Calculated properties

## 3R-InCuO₂, +1.5% uniaxial strain parallel to [11-20]
HSE06 results
lowest ω_opt(Γ) (< 0 if imaginary): 125.5 1/cm

## Pb3CdSn2Te6 [Amm2]
MACE-MPA-0 (machine-learned potential) results
remark: without LO-TO splitting
highest-frequency Γ mode without LO–TO splitting: 105 1/cm

## rock-salt TiN [Fm-3m]
TPSS results
formation energy per atom: -1.8 eV atom⁻¹
measured: formation enthalpy = -80 kcal/mol (298 K)

## Sn₂Si₂CGe₃ [Amm2], -1.5% uniaxial strain parallel to [001]
LDA results
remark: doubtful: the k-mesh, or the interpolation on it, may be too coarse
DOS within ~0.2 eV of EF: 0.138 states/eV per atom

## Al₃Cu₂Ti [P4/mmm]
rSCAN results
formation energy per atom: -0.3 eV atom⁻¹

## CdBaO₂ [P3₁21]
LDA results
volume per atom: 19 Å³ per atom
measured: CdBaO2 (Pnma): volume = 16.86 Å³/atom (diffraction)

## Al3PAsSb [P3m1], +2.4% biaxial strain in the (11-20) plane
r2SCAN results
length of lattice vector a: 4.141 Å
lattice parameter c: 10.28 Å
mass per unit volume: 3.420 g/cm3
average nearest-neighbor distance: 2.480 Å
minimum distance from P to its nearest neighbors: 2.408 Å
d_max from P to its first coordination shell: 2.511 Å

## SiP [R3m]
SevenNet-l3i5+D3(BJ) (machine-learned potential) results
volume per atom: 20 Å³ per atom
measured: SiP (Cmc21): volume = 20.64 Å³/atom (293 K, diffraction)

## CuLaCa [Cmcm], same cell size and shape as CaLaNi
HSE06 results
computed bandgap energy: 0.0 eV

## InCo₂Zr [Immm]
r²SCAN+rVV10 results
DOS within ~0.4 eV of EF: 0.719 states/eV per atom
spin polarization P close to the Fermi level: -8.69 %
largest atomic spin magnetic moment: 0.900 μ_B

## NbCo3S4 [P-43m]
PBEsol+SOC results
remark: not the ground state
DOS within ~0.2 eV of EF: 0.758 states/eV per atom
largest atomic spin magnetic moment: 1.811 μ_B
maximum absolute local orbital moment: 0.138 μ_B

## TiHgCu₂SSe₃ [Cm], under +4.5% shear between [001] and [010]
HSE06 results
computed bandgap energy: 1.0 eV